formula	space group	measured	method	result
distrontium stannate	Imma	Sr2SnO4 (I4/mmm): bulk modulus 122 GPa (powder, synchrotron XRD in a diamond anvil cell)	r2SCAN meta-GGA	K0 98 GPa
zinc tetraphosphide	P4₁2₁2	-	r2SCAN+rVV10	mass density 3.47 g cm⁻³; energy above the lowest-energy combination of other phases 36 meV atom⁻¹; cohesive energy 3.32 eV/atom
lanthanum indium oxide LaInO	P4/nmm	-	r2SCAN meta-GGA	mass density 6.02 g cm⁻³; cohesive energy 5.29 eV/atom; density of states at the Fermi level 0.47 per eV per atom
GaPSe₂S₂	P222	-	r2SCAN meta-GGA	magnetization M 0.00 Bohr magnetons per atom